{"formula": "germanium(II) telluride", "case": "thin film exposing the (100) face, about 12 Å thick", "xc": "HSE06", "theoretical E_gap [eV]": 0.69}
{"formula": "(100) intermetallic Fe3Co surface", "sg": "Pmma, #51", "case": "7.9 Å film", "xc": "EAM (force field)", "E_surf [J m⁻²]": 1.60}
{"formula": "(110) rock-salt titanium(III) nitride surface", "case": "7.5 Å film", "xc": "PBEsol", "remark": "doubtful: it includes the strain energy of another functional's geometry", "E_surf [J m⁻²]": 3.00}
{"formula": "Cr3Si-type triniobium aluminide", "xc": "SCAN", "heat of formation [eV/atom]": -0.22, "measured": "formation enthalpy = -77 kJ/mol, or -0.2 eV/atom (powder, 298 K, Knudsen effusion vapour pressure)"}
{"formula": "BiSbTe3", "sg": "R3m, #160", "case": "2D sheet, 1 layer", "xc": "LDA+SOC", "remark": "doubtful: the gap is so narrow that the bands may be inverted", "hole effective mass (harmonic mean over directions) [m_0]": 0.595}
{"formula": "titanium monosulphide", "sg": "P-6m2, #187", "xc": "PBE", "average electron speed at the Fermi level [10⁵ m/s]": 2.254}
{"formula": "ZrTiS6", "sg": "Pm", "xc": "PET-OMat-S+D3(BJ) (machine-learned potential)", "heat of formation [eV/atom]": -1.25}
{"formula": "(100) ordered Ga0.5Al0.5 surface", "sg": "Aem2, #39", "case": "4.6 Å film", "xc": "LDA", "electron work function [eV]": 4.39}